Benchmark for CaMnGe (P4/nmm)

Volume: calculated: r²SCAN 21.36 Å³/atom; PBE 20.96 Å³/atom; r2SCAN+rVV10 21.09 Å³/atom | measured: 21.53 Å³/atom (diffraction); 21.68 Å³/atom (diffraction)